DFT results

When KScS2 in P-3m1 is calculated with LDA, the elastic constant C33 is 127.6 GPa, the elastic constant C44 is 32.77 GPa, the Poisson's ratio (Hill average) is 0.259, the longitudinal speed of sound in a polycrystal is 6.205 km/s, the transverse speed of sound in a polycrystal is 3.540 km/s and the elastic Debye temperature is 420.4 K. When MgZnSi2P4 in I-4 is calculated with LDA (VWN) (remark: doubtful: it includes the strain energy of another functional's geometry), the energy of mixing from MgSiP2 and ZnSiP2 in the I-42d structure is 18.24 meV/atom. We ran r2SCAN on CaNiSi in P4/nmm and found that its calculated band gap is 0.00 eV. When HfZrTiTe6 in P3m1 is calculated with r2SCAN+rVV10, the lowest optical phonon at the zone centre (negative if imaginary) is 20.01 cm⁻¹. We ran HISS on InGaNSb in R3m and found that its calculated band gap is 0.00 eV. When AgHg2InSe4 in I-42m (biaxial ε∥ = -3%, (001) plane) is calculated with SCAN+rVV10, the volume is 27.6 Å³ per atom. When InLaPt2Al2 in P-3m1 is calculated with PBEsol, the bulk modulus is 110 GPa. When MgCuAl in Cmcm is calculated with GAM (remark: doubtful: it relaxed to a cell whose proportions differ from the given one's by over 8%), the density of states within about 0.2 eV of the Fermi level is 0.356 states/eV per atom. In experiments on CaAl2O4 (P21/c), the volume is 12.73 Å³/atom (diffraction). When CaAl2O4 in P21/m is calculated with PET-OMat-S (machine-learned potential), the volume is 10.7 Å³ per atom. When Ag2ZnPbTe4 in I-42m is calculated with PBEsol, the density of states within about 0.2 eV of the Fermi level is 0.348 states/eV per atom, the shear modulus (Hill average) is 11.82 GPa, the Young's modulus (Hill average) is 32.60 GPa, the elastic constant C11 is 55.12 GPa, the elastic constant C12 is 39.05 GPa and the elastic constant C13 is 40.61 GPa. When TiTa2Mo5 in I4/mmm is calculated with mBEEF, the volume is 15.8 Å³ per atom. When Ag4CuSi in P4/mmm is calculated with WC, the density of states within about 0.2 eV of the Fermi level is 0.376 states/eV per atom. We ran SCAN on Ti2WAl5 in Pmmm and found that its formation energy is -0.33 eV per atom. When Be4IrIn in F-43m is calculated with PBEsol, the longitudinal speed of sound in a polycrystal is 5.992 km/s, the transverse speed of sound in a polycrystal is 3.503 km/s and the elastic Debye temperature is 527.6 K. We ran HSE06 on delafossite PdCoO2 in R-3m and found that its density of states within about 0.2 eV of the Fermi level is 0.077 states/eV per atom. When unstrained NiO (NaCl type, rhombohedrally distorted, R-3m) is measured, a = 4.18 Å. When unstrained NiO (trigonal, R-3m) is measured, the density is 6.79 g/cm³ (296 K, X-ray density). When NiO in R-3m (-3% uniaxial strain along [1-100]) is calculated with PBEsol, the lattice constant a is 2.864 Å, the lattice constant c is 7.184 Å, the density is 7.151 g/cm³, the mean distance to the nearest neighbour is 2.042 Å, the shortest distance from Ni to its first shell of neighbours is 2.042 Å and the longest distance from Ni to its first shell of neighbours is 2.062 Å. We ran N12 on ZrHfZn in I4mm and found that its bulk modulus is 108 GPa. When BiSb3In4O12 in Pm is calculated with PBEsol, the volume is 13.4 Å³ per atom. We ran r2SCAN on MgNbIrZn in F-43m and found that its lowest optical phonon at the zone centre (negative if imaginary) is 113.1 cm⁻¹. We ran HSE06 on CsRbS in F-43m and found that its formation energy is -1.07 eV per atom. We ran r2SCAN on TiNiSi2 in Pmn21 and found that its volume is 12.8 Å³ per atom. We ran r2SCAN on Cd2Si2AsN3 in C2 (remark: doubtful: it relaxed to a cell whose proportions differ from the given one's by over 8%) and found that its hole mass (harmonic mean over directions) is 0.611 m_e and its energy of mixing from CdSiAs2 and CdSiN2 in the I-42d structure is 125.5 meV/atom. When zinc-blende AlN (biaxial ε∥ = -3%, (001) plane) is calculated with mBEEF, the energy relative to the unstrained cell is 19.93 meV/atom and the mean in-plane stress, positive in tension is -10.50 GPa. We ran PBEsol on Ag4Sn2Se3STe2 in P1 and found that its lowest optical phonon at the zone centre (negative if imaginary) is 21.05 cm⁻¹.